First-principles data

At the PBE+U level, LaSVO6 (C2/c) shows a largest atomic spin magnetic moment of 1.850 μB.
At the GGA-PBEsol level, defect chalcopyrite mercury gallium selenide (I-4) (+0.75% [001] uniaxial strain) (remark: without LO-TO splitting) shows a highest-frequency Γ mode without LO–TO splitting of 254 cm⁻¹.
At the LDA level, TmHg (Pm-3m) shows a N(E) within ~0.2 eV of EF of 5.284 states/eV per atom, a ⟨vF⟩ of 0.741 10⁵ m/s, a near-EF spin polarization of -89.41 % and a largest atomic spin magnetic moment of 1.221 μB.
According to GGA-PBEsol, ordered GeZr0.5Ti0.5O3 (Fm-3m) has a V/N of 12.4 Å^3/atom.
At the GGA-PBE level, alpha-quartz germanium dioxide shows a V/N of 14.3 Å^3/atom. When it is measured, the volume is 13.53 Å³/atom (diffraction).
According to GGA-PBE, Sc4InN5 (R-3m) (+1.6% biaxial strain in the (0001) plane) has an E(ε) − E(0) of 7.917 meV per atom and an average in-plane stress (tensile positive) of 6.743 GPa.
According to HSE06@PBE, M'-yttrium tantalate (P2/c) has a calculated energy gap of 5.93 eV. Experiment gives YTaO4 (P2/c) an optical gap of 5.1 eV (at an unstated temperature, from absorption and luminescence, on a powder).
According to EAM (force field), Ni2Pt3Co (P2/m) has a V/N of 12.7 Å^3/atom.
According to GGA-PBE, ordered Ta1.5Nb1.5RuC2 (P-3m1) (-2% [1-100] uniaxial strain) has a mean transverse strain ε_trans of 0.522 %.
According to GGA-PBE, InGa3Se3S (P3m1) has an electron band mass of 0.12 m₀.
According to GGA-PBEsol, ordered ZnTe0.5S0.25Se0.25 (C2) (C2 configuration) has an electron band mass of 0.10 m₀.
According to GGA-PBEsol, InGaSeTe (Fmmm) (remark: doubtful: it includes the strain energy of another functional's geometry) has a formation energy of -0.34 eV per atom.
According to LDA, SnGe (P63mc) (remark: without LO-TO splitting) has a highest-frequency Γ mode without LO–TO splitting of 238 cm⁻¹.
According to PBE+U, ordered CuIn0.5Ga0.5O2 (P-3m1) (remark: doubtful) has a hole effective mass (harmonic mean over directions) of 2.191 m₀.
According to GGA-PBE, NiCoVSi6 (I4mm) has a cell length a of 3.623 Å, a unit-cell edge length c of 18.84 Å, a mass density of 4.526 g/cm^3, an average nearest-neighbor distance of 2.342 Å, a smallest first-neighbour distance of nickel of 2.339 Å and a first-shell Ni bond distance (max.) of 2.349 Å.
According to LDA, ordered Ba0.5Ca0.5HfO3 (P4/mmm) (remark: doubtful) has a hole effective mass (harmonic mean over directions) of 1.198 m₀.
At the MACE-MPA-0 (machine-learned potential) level, ordered ScIn0.5Ga0.5O3 (R3) (ordered R3 structure with 23% unlike-atom pairs) shows a V/N of 11.8 Å^3/atom.
At the GGA-PBE level, ordered Sn0.2Si0.8 (Cm) (ε_biax = +1% in the (010) plane) shows an E(ε) − E(0) of 2.375 meV per atom and an average in-plane stress (tensile positive) of 1.633 GPa.
At the LDA level, alpha-BeCl2 (Ibam) shows a calculated energy gap of 6.18 eV.
At the LDA level, Al2S2Se (P-3m1) shows a V/N of 21.4 Å^3/atom.
At the GGA-PBE level, ordered In0.75Al0.25P0.5As0.5 (R3m) shows a calculated energy gap of 0.28 eV.
At the GGA-PBE level, ordered KMg0.5Hg0.5Br3 (P4/mmm) (at 4.5 GPa) shows a V/N of 29.6 Å^3/atom.
According to SevenNet-0 (machine-learned potential), GaAg2LuO4 (C2/m) has a polycrystalline shear modulus in the Voigt-Reuss-Hill approximation of 32.94 GPa, an E_VRH of 90.68 GPa, an isotropic Poisson ratio (VRH) of 0.377, a polycrystalline P-wave velocity of 4.663 km/s, a speed of sound (shear waves, polycrystal) of 2.075 km/s and a θD from elastic constants of 287.7 K.
At the HSE06 level, ordered Si0.5Ge0.5 (Cm) (remark: doubtful: the step to a band edge, which was taken from another method's bands, may not hold here) shows a calculated minimum direct band gap of 0.911 eV.